crystal & symmetry & system & experiment & theory & remark & result \\
\hline
IrPtCuAl & F$\bar{4}$3m & neutral Pt vacancy (V$_\text{Pt}$), 32-atom supercell & - & BEEF-vdW & - & density of states within about 0.4 eV of the Fermi level 0.466 states/eV per atom \\
Ni2Zn2Ge & P-3m1 & (10-10) surface, 6.8 Å film & - & PBEsol & - & work function 4.51 eV \\
Hf$_3$SnS$_4$Se$_2$Te$_2$ & Cm & - & - & r²SCAN+D3(BJ) & - & density of states within about 0.4 eV of the Fermi level 0.162 states/eV per atom; energy of mixing from Hf2S2SeTe and Sn2S2SeTe in the Pm structure 28.23 meV/atom \\
LaYPdCu & F$\bar{4}$3m & - & - & PBEsol & doubtful & mean Fermi velocity 3.705 10⁵ m/s \\
Cd$_3$ZnS$_3$Te & R3m & (11$\bar{2}$0) face, 12.4 Å thick & - & r²SCAN & doubtful: it includes the strain energy of another functional's geometry & surface energy 0.65 J/m² \\
Ag$_2$Ga$_2$SSe$_3$ & C2 & (100) face, 5.4 Å thick & - & HISS & - & calculated smallest direct gap 2.970 eV \\
ordered LaP$_{0.5}$As$_{0.5}$ & R$\bar{3}$m & (11$\bar{2}$0) face, 8.5 Å thick & - & r²SCAN & - & mean distance to the nearest neighbour 2.879 Å; distance between the film's outermost nuclei 6.419 Å; shortest distance between two atoms 2.856 Å \\
gallium orthovanadate & Cmcm & (110) face, 9.2 Å thick & - & r²SCAN+rVV10 & - & calculated band gap 0.59 eV \\
AgAl$_3$As$_2$Se$_2$ & P$\bar{4}$m2 & - & - & PBEsol & - & bulk modulus 66 GPa \\
wolframite-type gallium orthotantalate & - & P incorporated on the O sublattice (P$_\text{O}$) (next to 1 Ga and 2 Ta), substitution level 1/16 & undoped GaTaO4 (P2/c): band gap 4.61 eV (powder, diffuse reflectance) & HISS & - & calculated widest gap near the Fermi level 1.738 eV; calculated gap between filled and empty levels 1.553 eV; net spin moment of the cell 1 μB; largest spin moment on one atom 0.193 μB \\
GaAl7P8 & P-42m & - & - & HISS & - & calculated widest gap near the Fermi level 2.620 eV; calculated gap between filled and empty levels 2.620 eV \\
Mg$_2$AgInSe$_4$ & I$\bar{4}$2m & - & - & PET-OMat-S+D3(BJ) (machine-learned potential) & - & energy of formation -0.79 eV per atom \\